At the PBE+U level, tetragonal YPb2Mn3O8 (yttrium lead manganese oxide) (No. 123) shows a max. atomic spin moment ms of 4.110 μ_B. At the optB88-vdW level, rhombohedral ScBi2FeO6 (scandium bismuth iron oxide) (No. 146) (remark: not the ground state) shows a max. atomic spin moment ms of 3.927 μ_B. According to PBE+U, cubic Cs2TlFeF6 (cesium thallium iron fluoride) (No. 225) has a max. atomic spin moment ms of 4.410 μ_B. According to PBEsol, monoclinic FePb2TaO6 (iron lead tantalum oxide) (No. 12) has a max. atomic spin moment ms of 3.989 μ_B. In experiments on FePb2TaO6 (alloy, R3m), the ordered moment is 3.08 μB (for Fe, 10 K, neutron powder diffraction). At the r²SCAN level, MnTlOF3 (P21) shows a max. atomic spin moment ms of 4.110 μ_B. According to PBE+U, orthorhombic EuPdZn intermetallic (No. 62) has a max. atomic spin moment ms of 6.740 μ_B. According to PBE+U, rhombohedral GdCo12Si6 (gadolinium cobalt silicide) (No. 166) has a max. atomic spin moment ms of 6.950 μ_B. At the PBE+U level, rhombohedral CsRb2NiF6 (cesium rubidium nickel fluoride) (No. 148) shows a max. atomic spin moment ms of 2.330 μ_B. According to PBE+U, ScV3ZnO8 (Cc) has a max. atomic spin moment ms of 1.840 μ_B. According to PBEsol, NbWCo4 (F-43m) (-3% uniaxial strain along [001]) (remark: doubtful) has a max. atomic spin moment ms of 0.082 μ_B. At the PBE level, rhombohedral TiVO3 (titanium vanadium oxide) (No. 148) (remark: not the ground state) shows a max. atomic spin moment ms of 1.429 μ_B. At the PBE level, cubic Y3Co6Ga2 intermetallic (No. 229) shows a max. atomic spin moment ms of 0.930 μ_B. According to LDA+U, rhombohedral GeCrTe3 (No. 148) has a max. atomic spin moment ms of 3.503 μ_B. In experiments on it, the ordered moment is 3 μB (layered van der Waals crystal, ferromagnetic, single crystal, for Cr, 10 K, magnetization). According to HSE06, tetragonal Pb2TiRuO6 (lead titanium ruthenium oxide) (No. 87) ([001] axis strained uniaxially by -1.6%) has a max. atomic spin moment ms of 1.139 μ_B. According to PBE, orthorhombic CrSbO4 (No. 63) (remark: not the ground state) has a max. atomic spin moment ms of 2.950 μ_B. At the r²SCAN level, rhombohedral Ni2BaP2O8 (No. 148) shows a max. atomic spin moment ms of 1.688 μ_B. Experimentally, it has an ordered moment of 2 μB (for Ni, 4.2 K, neutron diffraction). At the PBE level, cubic CeB6 (cerium boride) (No. 221) (uniaxial [111] strain of +1%, laterally clamped) shows a max. atomic spin moment ms of 0.706 μ_B, a ΔE vs. the undeformed cell of 0.739 meV atom⁻¹ and a σ (uniaxial, tension positive) of 2.576 GPa. Experiment gives unstrained CeB6 (CaB6 type, Pm-3m) an ordered moment of 0.7 μB (for Ce, 1.3 K). According to PBE, orthorhombic Co3Ag3Sn2 intermetallic (No. 25) (biaxially strained by -1% in the (100) plane) (remark: doubtful: the k-mesh, or the interpolation on it, may be too coarse) has a max. atomic spin moment ms of 1.564 μ_B. According to PBEsol, hexagonal CsVI3 (cesium vanadium iodide) (No. 194) ((10-10)-layered antiferromagnetic order) has a max. atomic spin moment ms of 2.564 μ_B and an energy difference E − EFM (reference initialized as FM) of -0.35 meV per V atom. As measured, CsVI3 (CsNiCl3 type, P63/mmc) has an ordered moment of 1.64 μB (for V, neutron diffraction). At the PBE+U level, monoclinic MnK3Ge2O7 (No. 15) shows a max. atomic spin moment ms of 3.810 μ_B. At the vdW-DF-C09 level, monoclinic LiCo3O6 (lithium cobalt oxide) (No. 12) (biaxially strained by -2% in the (001) plane) shows a max. atomic spin moment ms of 0.532 μ_B, a ΔE vs. the undeformed cell of 10.12 meV atom⁻¹ and a mean in-plane normal stress in the tension-positive convention of -8.484 GPa. At the PBEsol level, cubic La2FeAlO6 (lanthanum iron aluminum oxide) (No. 225) (remark: doubtful: the run may have ended in a false, metastable or unconverged electronic or spin state) shows a max. atomic spin moment ms of 3.752 μ_B, an electronic density of states near the Fermi level (within about 0.2 eV) of 0.713 states/eV per atom and a spin polarisation near the Fermi level of -21.46 %. At the PBE+U level, orthorhombic MgFeGaO4 (magnesium iron gallium oxide) (No. 37) shows a max. atomic spin moment ms of 4.260 μ_B. At the PBE level, a sheet of MnBi2S4 shows a max. atomic spin moment ms of 4.313 μ_B.